Compound  Space group  Case  Theory  Result  experiment
Al4Zr2C5  R-3m  biaxial ε_∥ = -0.75%, (0001) plane  PET-MAD-S 1.6 (machine-learned potential)  volume 11.9 Å³ per atom  unstrained Al4Zr2C5 (R3m): volume 11.86 Å³/atom (diffraction)
Cs2Ru2Fe2O7  P-1  -  DFT-r2SCAN  largest spin moment on one atom 3.710 μB  -